Computed values

Crystal & Symmetry & Case & Functional & Remark & Result & experiment \\
\hline
monoclinic HfZrS$_3$Te & Cm, No. 8 & - & r²SCAN+D3(BJ) & - & energy of formation -1.66 eV/atom & - \\
rhombohedral BiSbSe$_2$Te & R3m, No. 160 & nanosheet, 1 layer & DFT (LDA) & - & calculated smallest direct gap 1.175 eV & bulk BiSbSe2Te (tetradymite solid solution, R-3m): band gap 0.3 eV (77 K, scanning tunneling spectroscopy) \\
rock-salt calcium selenide & Fm$\bar{3}$m, No. 225 & (0 0 1) facet, 14.7 Å film & DFT-r2SCAN & - & ionization energy 4.98 eV & - \\
trigonal Sc$_2$InAlN$_4$ & P3m1, No. 156 & (11$\bar{2}$0) facet, 6.9 Å film & DFT-PBE & - & surface energy 1.33 J/m2 & - \\
MoSn2 & P6222 & (0001) surface, 12.3 Å film & PET-MAD-S 1.6+D3(BJ) (machine-learned potential) & - & surface energy 1.36 J/m2 & - \\
trigonal WMoSeTe$_3$ & P3m1, No. 156 & $\mathrm{Sb_{Te}}$ (site 3 of 3), 1 in 12 & DFT-PBE & doubtful: it includes the strain energy of another functional's geometry & substitution energy 1.17 eV & - \\
In7PAs6 & R3 & neutral In vacancy (site 1 of 3), 28-atom cell, from the pure elements & PET-OMat-S (machine-learned potential) & - & defect formation energy 3.34 eV & - \\
tetragonal W$_4$BO & I$\bar{4}$m2, No. 119 & (1 0 0) facet, 8.7 Å film & RPBE & - & work function 4.18 eV & - \\